Simulation summary

Mg<sub>2</sub>Ge<sub>3</sub>S<sub>3</sub>Se<sub>2</sub> in R-3m
functional: PET-MAD-S 1.6 (machine-learned potential)
single-crystal elastic constant C44: 49.31 GPa
Poisson's ratio (Hill): 0.249
longitudinal wave velocity of the polycrystalline aggregate: 5.356 km/s
v<sub>t</sub> (polycrystal): 3.096 km/s
θ<sub>D</sub> from the mean sound velocity: 374.7 K

BaPtCu in P-6m2
functional: PBEsol
ab-plane electron-phonon resistivity at 300 K: 9.542 μΩ cm
c-axis ρ<sub>e</sub>-ph at 300 K: 31.38 μΩ cm
e-ph coupling constant: 0.163
electron mean free path λ (300 K): 15.59 nm

In4Al2PSb5 in P3m1, +1.5% biaxial strain in the (0001) plane
functional: PBEsol
minimum optical phonon frequency ω<sub>min</sub> at the Γ point (imaginary modes negative): 23.83 cm^-1

MgZn<sub>2</sub>O<sub>3</sub> in P3m1, +4.5% (0001) biaxial strain
functional: HSE06
calculated band gap: 2.8 eV
expt.: MgZn2O3 (alloy, P63mc): band gap 3.99 eV (film, optical transmission)